First-principles data

| Formula | Symmetry | System | Method | Volume [Å³ per atom] | experiment |
|---|---|---|---|---|---|
| VNbC | P3m1 | - | AM05 | 12.3 | - |
| rocksalt barium sulfide | - | - | vdW-DF-cx | 32.3 | volume 32.58 Å³/atom (diffraction) |
| Ba (barium) | Im-3m, #229 | - | DFT (PBE) | 63.6 | volume 62.50 Å³/atom (5 K, diffraction) |
| bütschliite K₂CaC₂O₆ | - | - | DFT (PBEsol) | 13.7 | volume 13.83 Å³/atom (diffraction) |
| rocksalt barium telluride | Fm-3m, #225 | - | DFT (PBE) | 44.2 | volume 42.62 Å³/atom (diffraction) |
| rocksalt sodium fluoride | Fm-3m, #225 | - | DFT (PBEsol) | 12.4 | volume 12.49 Å³/atom (341 K, diffraction) |
| WTiN | R3m, #160 | - | DFT (PBEsol) | 11.9 | - |
| InAl₂P₂As | P3m1, #156 | - | DFT (PBEsol) | 22.8 | - |
| aurostibite (gold diantimonide) | - | - | PET-OMAD-S (machine-learned potential) | 24.8 | volume 24.60 Å³/atom (diffraction) |
| NaAs₃ | R-3m, #166 | - | PET-MAD-S 1.6 (machine-learned potential) | 34.4 | - |
| half-Heusler LiMgAs | - | pressure: 5 GPa | MS2 | 17.9 | - |
| scheelite zirconium germanate | - | - | DFT (PBEsol) | 10.4 | volume 10.41 Å³/atom (diffraction) |
| HT-LCO | - | biaxially strained by +0.75% in the (0001) plane | DFT (PBEsol) | 8.0 | unstrained LiCoO2 (R-3m): volume 8.04 Å³/atom (298 K, diffraction) |
| defect chalcopyrite cadmium aluminum selenide | - | - | DFT-LDA | 24.3 | volume 25.20 Å³/atom (diffraction) |
| zincblende cadmium telluride | F-43m, #216 | -1.5% [001] uniaxial strain | DFT (PBEsol) | 34.3 | unstrained CdTe (F-43m): volume 34.01 Å³/atom (diffraction) |
| hexagonal nickel selenide | - | - | DFT (PBE) | 15.5 | volume 15.55 Å³/atom (diffraction) |